[GGA-PBEsol] tetragonal Pd1 Ru5 Si4 Ta2 (I4/mmm): V/N = 13.6 Å³ per atom
[LDA] rhombohedral Cd4 Hg1 S1 Se4 (R3m), under biaxial strain of +0.8% in the (0001) plane: V/N = 26.6 Å³ per atom
[GGA-PBEsol] PbGeSi3 (R3m): V/N = 23.9 Å³ per atom
[HSE06+D3(BJ)] triclinic Br3 Sb1 (P-1), external pressure of 4 GPa: V/N = 27.8 Å³ per atom; vs experiment: Br3 Sb1 (P212121) at ambient pressure: volume 34.39 Å³/atom (diffraction)
[TM] tetragonal B1 In1 Sb2 (P-4m2), uniaxially strained by -0.8% along [001]: V/N = 25.1 Å³ per atom
[AM05] trigonal Bi2 O2 S1 (P-3m1), under biaxial strain of -1% in the (0001) plane: V/N = 18.0 Å³ per atom
[optB88-vdW] delta-TaNO, under biaxial strain of -4.5% in the (001) plane: V/N = 13.1 Å³ per atom; vs experiment: unstrained TaNO (P21/c): volume 10.66 Å³/atom (diffraction)
[r2SCAN+D3(BJ)+SOC] tetragonal Hf1 Pt2 (I4/mmm): V/N = 16.9 Å³ per atom
[SevenNet-0 (machine-learned potential)] orthorhombic Si1 Ta1 (Pnma), uniaxially strained by +1% along [001]: V/N = 15.4 Å³ per atom
[LDA] SrTa2O6 (C2/m): V/N = 14.2 Å³ per atom; vs experiment: SrTa2O6 (Pnma): volume 13.12 Å³/atom (diffraction)
[r2SCAN+D3(BJ)] orthorhombic ordered SnS₁.₅Se₀.₅ (Pmn2₁): V/N = 23.9 Å³ per atom
[vdW-DF2] trigonal As3 Ga2 In2 P1 (P3m1), uniaxially strained by +1.2% along [0001]: V/N = 29.0 Å³ per atom
[HSE12s] tetragonal Bi1 Sb1 Ti2 Zr2 (I4mm): V/N = 20.9 Å³ per atom
[PET-MAD-S 1.6 (machine-learned potential)] Ca3Ga2As4 (C2/c): V/N = 24.3 Å³ per atom
[Stillinger-Weber (force field)] trigonal Cd2 Se3 Te3 Zn4 (P3m1): V/N = 27.1 Å³ per atom
[GGA-PBEsol] BeInAlSe4 (I-4): V/N = 23.6 Å³ per atom
[SCAN] orthorhombic ordered AlAs₀.₆Sb₀.₄ (Imm2): V/N = 25.3 Å³ per atom
[rVV10] trigonal Hf1 Se2 Sn1 Te2 (P-3m1): V/N = 29.2 Å³ per atom
[GGA-PBEsol] Mg6HfO8 (Fm-3m): V/N = 10.5 Å³ per atom
[r2SCAN+SOC] VTa2Nb2 (C2/m): V/N = 17.1 Å³ per atom
[r²SCAN] t-HfO₂, under biaxial strain of +1.2% in the (100) plane: V/N = 11.3 Å³ per atom; vs experiment: unstrained HfO2 (P21/c): volume 11.53 Å³/atom (diffraction)
[LDA] 2H-GaP, under biaxial strain of +0.5% in the (11-20) plane: V/N = 19.8 Å³ per atom; vs experiment: unstrained GaP (F-43m): volume 20.24 Å³/atom (diffraction)
[optB88-vdW] LuInGa2N4 (I-4): V/N = 14.1 Å³ per atom
[r²SCAN] orthorhombic Al4 Ni3 Pt1 (Pmmm): V/N = 12.5 Å³ per atom
[r²SCAN] rhombohedral Cd1 Mg1 S3 Zn1 (R3m): V/N = 22.5 Å³ per atom
[HSE] monoclinic Cu2 Se1 Sn1 Te3 Zn1 (Cm): V/N = 27.5 Å³ per atom
[HSE] pirquitasite (Ag₂ZnSnS₄) (I-4), external pressure of 2 GPa: V/N = 22.6 Å³ per atom
[HSE] monoclinic Ag1 C1 N1 S1 (C2/c): V/N = 19.5 Å³ per atom; vs experiment: volume 17.71 Å³/atom (diffraction)
[r²SCAN] monoclinic Bi1 Ca3 Ga6 Sb2 (C2/m): V/N = 23.6 Å³ per atom
[GGA-PBEsol] rhombohedral Cl2 I1 Rb1 (R-3m): V/N = 32.5 Å³ per atom
[r²SCAN] tetragonal Ba1 Ge1 Mg4 Si2 (P4/mmm): V/N = 23.0 Å³ per atom
[GGA-PBEsol] Ga7As6N (I-4m2): V/N = 20.7 Å³ per atom